DFT results

Task: estimate the PBE+D3(BJ) result for TlGaSeTe (space group P-6m2) (-2.25% uniaxial strain along [1-100]).
Answer: volume per atom 30 Å3/atom

Q: What does LDA give for AsGaSe2Te (space group Cm)?
A: The calculated energy gap is 0.0 eV.

Task: estimate the PBE+U result for CrKO3Rb2 (space group No. 14).
Answer: net spin moment 0.0 μB/atom

Q: What does WC give for wurtzite MgS (space group P63mc)?
A: The calculated energy gap is 3.3 eV.

Task: estimate the LAK result for Ag6InSn (space group No. 123) (+3% biaxial strain in the (001) plane).
Answer: density of states within about 0.2 eV of the Fermi energy 0.294 states/eV per atom

Task: estimate the PBE result for VTaCSi (space group R3m) (-2% uniaxial strain along [0001]).
Answer: ⟨ε⊥⟩ 0.770 %

Task: estimate the LDA result for Zr3AlC2 MAX phase (space group P63/mmc).
Answer: density of states within about 0.4 eV of the Fermi energy 0.307 states/eV per atom

Task: estimate the PBEsol result for a sheet of MoS2.
Answer: average in-plane Young's modulus of the sheet 133.2 N/m

Q: What does PET-MAD-S 1.6 (machine-learned potential) give for a sheet of BiSbTe3 (-0.5% biaxial strain in its plane)?
A: The E(ε) − E(0) is 0.286 meV/atom and the mean in-plane stress (σxx + σyy)/2 (negative in compression) is -0.286 N/m.

Q: What does GW (G₀W₀@PBE) give for HfSSe (space group No. 156) (at 0.5 GPa)?
A: The calculated minimum vertical band gap is 2.376 eV.

Task: estimate the PBEsol result for Mo4N4Ta3W (space group No. 99) (+1.5% biaxial strain in the (001) plane, other dimensions held).
Answer: avg. NN distance rNN 2.170 Å, minimum first-shell coordination distance d_min of W 2.217 Å and d_max from W to its first coordination shell 2.217 Å

Q: What does PBEsol give for O4SiTi (space group No. 65) (-2.25% biaxial strain in the (010) plane)?
A: The d_max from Ti to its first coordination shell is 1.996 Å and the lattice strain perpendicular to the (010) planes is 0.467 %.

Task: estimate the r²SCAN result for an isolated sheet of Se2Sn (+1.5% biaxial strain in its plane).
Answer: electron affinity (EA) 5.3 eV

Task: estimate the LDA result for YHF2 (space group P4/mmm).
Answer: K0 65 GPa

Q: What does PBE give for ordered In0.5Al0.5P0.5Sb0.5 (space group No. 160) (on the lattice of InGaPSb)?
A: The avg. NN distance rNN is 2.509 Å and the mean distance between the aluminum site and the 4 closest atoms is 2.589 Å.

Q: What does PBE give for HfO4V (space group No. 4) (+2% biaxial strain in the (010) plane)?
A: The density of states within about 0.4 eV of the Fermi energy is 0.371 states/eV per atom, the electron spin polarization in an energy window around EF is 97.66 %, the largest on-site spin moment is 0.767 μB and the avg. in-plane stress (+ = tension) is 4.585 GPa.

Q: What does PBE give for Sn2GeSi3N8 (space group Pm) (+1.5% shear strain between [010] and [100]) (remark: doubtful)?
A: The mh* (harmonic average over directions) is 1.600 m₀.

Q: What does r²SCAN give for Ta2NbSbO10 (space group Pmm2)?
A: The mh* (harmonic average over directions) is 1.790 m₀.

Task: estimate the rev-vdW-DF2 result for NiSb2 (space group Pnnm).
Answer: lowest zone-center optical phonon frequency (negative if imaginary) 78.06 1/cm

Q: What does HSE03 give for an isolated sheet of Bi2InSbTe6 (+1% biaxial strain in its plane)?
A: The calculated energy gap is 0.7 eV.

Q: What does r²SCAN give for LiZn2 (space group No. 191)?
A: The volume per atom is 15 Å3/atom.

Task: estimate the rigid-ion Morse (force field) result for CaFe4O8Zn (space group No. 160).
Answer: elastic stiffness coefficient c44 51.42 GPa, ν_VRH 0.344, longitudinal wave speed cL in a polycrystal 7.304 km s⁻¹, aggregate shear-wave velocity VS 3.561 km s⁻¹ and Debye temperature ΘD from the average sound velocity 537.2 K

Task: estimate the LDA result for GeSb2Te4 (space group No. 119) (remark: doubtful: it includes the strain energy of another functional's geometry).
Answer: formation energy from the elements 0.0 eV per atom
Measurements on GeSb2Te4 (phase not stated) find a formation enthalpy of -92 kJ/mol.

Q: What does PBE give for CaMnO4Sn (space group No. 74) (+3% uniaxial strain along [100], other dimensions held)?
A: The calculated energy gap is 0.0 eV.

Q: What does PBE give for Al3Cu (space group No. 166) (remark: doubtful)?
A: The average Fermi velocity is 10.17 10⁵ m/s.

Q: What does PET-OMat-S (machine-learned potential) give for BiO4Sb (space group No. 65) (remark: without LO-TO splitting)?
A: The highest-frequency Γ mode without LO–TO splitting is 657 1/cm.
In experiments on BiO4Sb (C2/c), the highest zone-centre phonon is 783 cm⁻¹ (powder, Raman).

Q: What does PBE give for 2H-SiC (space group P63mc) (remark: doubtful: it includes the strain energy of another functional's geometry)?
A: The formation energy from the elements is -0.3 eV per atom.
Measurements on SiC (phase not stated) find a formation enthalpy of -66.2 kJ/mol (298 K).

Task: estimate the r²SCAN result for SbScSe3 (space group No. 160) (at 8 GPa).
Answer: calculated minimum vertical band gap 0.947 eV

Task: estimate the PBEsol result for MoP (space group No. 187).
Answer: volume per atom 14 Å3/atom
Experimentally, it has a volume of 14.35 Å³/atom (diffraction).

Q: What does GW (G₀W₀@PBE) give for O2Sn (space group No. 137)?
A: The calculated energy gap is 1.8 eV.
In experiments on O2Sn (P42/mnm), the band gap is 3.3 eV (powder, diffuse-reflectance absorption edge).

Task: estimate the LDA result for CGePbSn (space group No. 160).
Answer: K0 70 GPa

Q: What does PBEsol give for ordered BaZr0.5Ti0.5O3 (space group No. 38) (+2% biaxial strain in the (001) plane)?
A: The d_max from O to its first coordination shell is 2.153 Å and the lattice strain perpendicular to the (001) planes is -1.260 %.